We ran DFT-r2SCAN on PdAu₂Zn₂ [R-3m, no. 166] (biaxial ε∥ = -1%, (0001) plane) and found that its volume is 15.3 Å³ per atom.
When In₃Al₄SbAs₆ [Cm, no. 8] is calculated with N12, the volume is 25.3 Å³ per atom.
We ran DFT-PBEsol on Ni₂CuAl₅ [Pm, no. 6] and found that its volume is 13.2 Å³ per atom.
We ran SOGGA11 on HfTiNbPd [P4mm] and found that its volume is 18.1 Å³ per atom.
When K3InCl6 [R-3] is calculated with BLYP, the volume is 34.1 Å³ per atom. Experimentally, K3InCl6 (P21/c) has a volume of 27.65 Å³/atom (295 K, diffraction).
When Ni₂Ge [P6₃/mmc, no. 194] is calculated with DFT-PBEsol, the volume is 11.4 Å³ per atom.
We ran PET-OMat-S (machine-learned potential) on YScAu₄ [C2/m, no. 12] and found that its volume is 20.0 Å³ per atom.
When Ir₃Au [R-3m, no. 166] is calculated with DFT-HSE06, the volume is 14.8 Å³ per atom.
When Hf₆CuAg₅ [Cmm2, no. 35] is calculated with PET-MAD-S 1.6 (machine-learned potential), the volume is 18.9 Å³ per atom.
When chalcopyrite CdGeAs2 [I-42d] is calculated with DFT (LDA), the volume is 24.3 Å³ per atom.
When Sr₂AsCl [R-3m, no. 166] (biaxial ε∥ = +2%, (0001) plane) is calculated with SevenNet-l3i5 (machine-learned potential), the volume is 32.6 Å³ per atom.
When ZrGeSb [P4/nmm, no. 129] (+1% [001] uniaxial strain) is calculated with DFT (LDA), the volume is 20.3 Å³ per atom.